First-principles data

- La4InGe (space group P2_1/m, No. 11): r2SCAN meta-GGA mean Bader basin volume (La) 28.7 Å³, mean Bader basin volume (In) 42.5 Å³, mean Bader basin volume (Ge) 34.5 Å³
- rocksalt BaO, Na substitutional on Ba (Na_Ba): r2SCAN with HSE06 band edges relaxation energy (electron capture at charge 0) 0.65 eV, mean phonon energy (electron capture at charge 0) 32 meV, lower bound on the Huang Rhys factor (electron capture at charge 0) 20.4, classical barrier to nonradiative capture (electron capture at charge 0) 2.08 eV, emission peak if radiative (electron capture at charge 0) 2.32 eV
- V4AuC2As (space group P-6m2, No. 187), 197Au Mössbauer spectroscopy: r2SCAN meta-GGA quadrupole splitting (Au) -2.26 mm/s, field gradient Vzz (Au) -21.3 ×10²¹ V/m², field gradient's asymmetry (Au) 0.00
- Ti6Co5Pt (space group Immm, No. 71): r2SCAN meta-GGA field gradient Vzz (Pt) -3.08 ×10²¹ V/m², field gradient's asymmetry (Pt) 0.43
- Ni3VSe3S (space group R3m, No. 160): HSE06 hybrid DFT computed band gap 1.38 eV
- MoN(10-10) with a SrRuO3(010) overlayer: r2SCAN+rVV10 (remark: the work of separation and contact potential missed their lab checks) contact potential 0.14 eV
- La3Au2Zn (space group P4/mmm): r2SCAN meta-GGA field gradient Vzz (Au) -3.06 ×10²¹ V/m², field gradient's asymmetry (Au) 0.00, quadrupole coupling size (Au) 40.4 MHz, highest NQR line (Au) 20.2 MHz
- Sr2In (space group Cmcm): r2SCAN meta-GGA field gradient Vzz (In) 1.11 ×10²¹ V/m², field gradient's asymmetry (In) 0.37, quadrupole coupling size (In) 20.7 MHz, highest NQR line (In) 3.40 MHz
- ordered Ba0.5Sr0.5TiO3 (space group Fm-3m, No. 225), based on the r2SCAN crystal structure: G0W0@PBE computed least direct gap 3.35 eV; vs measured: Ba0.5Sr0.5TiO3 (alloy, Pm-3m): smallest direct gap = 3.96 eV (film, optical transmittance)
- CuMoBr6 (space group R-3, No. 148): HSE06 hybrid DFT computed band gap 0.31 eV
- LaCe2O4I (space group P4/mmm, No. 123): HSE06 hybrid DFT computed least direct gap 1.90 eV
- Ti2MnCoPt2Al2 (space group P-4m2, No. 115): r2SCAN + spin-orbit coupling orbital moments (spins along c, Co) 0.032 μB, orbital moments (spins along a, Co) 0.033 μB
- MgNiO2 (space group P4/mmm, No. 123): r2SCAN meta-GGA Neel temperature 444 K, mean field temperature 607 K, Curie Weiss temperature -588 K, magnon bandwidth 180 meV, fastest magnon speed 64 km/s
- Cr3Ni13 (space group Amm2, No. 38): r2SCAN meta-GGA net magnetic moment 0.43 μB/atom
- Ta4Au2CN (space group P-3m1, No. 164), 197Au Mössbauer spectroscopy: r2SCAN meta-GGA quadrupole splitting (Au) -4.36 mm/s, field gradient Vzz (Au) -41.1 ×10²¹ V/m², field gradient's asymmetry (Au) 0.00
- MgIrAsO6 (space group P-31c): HSE06 hybrid DFT computed least direct gap 1.00 eV